compound  space group  system  method  remark  result  observed
BaV(BO3)2  R-3  -  r2SCAN+U  -  energy of formation -2.8 eV/atom  -
uranium zirconium oxide (UZrO4)  P-1  -  r2SCAN  the magnetic order is undecided  largest atomic moment 1.68 μB; magnetisation 0.00 T; lead of parallel spins over the best other order 0.0 meV per magnetic atom  -
europium gallium selenide (EuGa2Se4)  Cccm  -  r2SCAN+U, with Eu²⁺ and U = 5 eV  -  position of the lowest empty 4f level by r2SCAN+U 10.1 eV; position of the highest filled 4f level by r2SCAN+U -0.4 eV  -
hexagonal MnFeP  P-62m  -  r2SCAN  -  density 6.83 g/cm³; energy above competing phases -74 meV/atom; cohesive energy 4.30 eV/atom; states at Fermi level 0.26 per eV per atom  -
high-temperature trivanadium pentoxide  C2/c  -  r2SCAN  -  volume 10 Å³/atom  volume 10.17 Å³/atom (diffraction)
Sc6AlSn  P-6m2  -  PBE  -  net moment 0.3 μB/atom  -
holmium bismuth nitride (Ho3BiN)  Pm-3m  -  r2SCAN  4f moments left out  net moment 0.0 μB/atom  -
Eu2SiO3S  C2/m  -  r2SCAN+rVV10  -  theoretical band gap 0.7 eV  -
GdFe2Ge2  I4/mmm  double counting: fixed, kelvin: 600  PBEsol+DMFT at 600 K with a fixed double counting, paramagnetic  -  paramagnet's gap by DMFT 0.0 eV; mass enhancement by DMFT 3.4; electronic heat capacity coefficient γ by DMFT, per formula unit 54.2 mJ/(mol K²); paramagnet's largest lasting local moment along one axis by DMFT 1.6 μB; largest instantaneous local moment along one axis by DMFT 2.25 μB  -
Tl2CoPdF6  P4/mmm  -  r2SCAN+U  -  largest atomic moment 2.58 μB; magnetisation 0.00 T; lead of parallel spins over the best other order -181 meV per magnetic atom  -
thallium silver fluoride (TlAgF6)  R-3  -  r2SCAN  -  volume 14 Å³/atom  -
PaUTiO6  Pc  -  PBE  -  net moment 0.3 μB/atom  -
C49 zirconium disilicide  -  -  PBE  -  shear modulus 95 GPa; Young's modulus 228 GPa  Young's modulus 234.8 GPa (ceramic, 293 K, hot pressed, grain size 20-30 um)
LaPtAu  Pmma  -  r2SCAN+rVV10  -  theoretical band gap 0.0 eV  -
NiRuSbO6  P42nm  -  r2SCAN+U  -  energy of formation -1.4 eV/atom  -
zirconium iron phosphide (ZrFe4P12)  Im-3  -  r2SCAN  -  shear modulus 135 GPa; Young's modulus 321 GPa  -
Hg3AlO2F6  R-3m  -  r2SCAN+rVV10  -  volume 13 Å³/atom  -
zirconium zinc boride (Zr2ZnB2)  P63/mmc  -  r2SCAN  -  shear modulus 109 GPa; Young's modulus 259 GPa  -
erbium magnesium fluoride (ErMgF5)  Immm  -  r2SCAN  -  volume 11 Å³/atom  -
sodium vanadium molybdenum oxide (NaVMoO6)  Cm  -  r2SCAN+rVV10  -  theoretical band gap 3.1 eV  -
potassium cobalt manganese fluoride (KCoMnF6)  I-4m2  -  r2SCAN+U  -  net moment 0.0 μB/atom  -
strontium chromium fluoride (SrCrF4)  I4/mcm  -  r2SCAN  -  net moment 0.7 μB/atom  -
calcium ruthenium germanide (CaRu2Ge2)  I4/mmm  -  r2SCAN  -  energy of formation -0.6 eV/atom  -
GaHCl2  C2/c  -  r2SCAN+D4  -  theoretical least direct gap 5.43 eV  -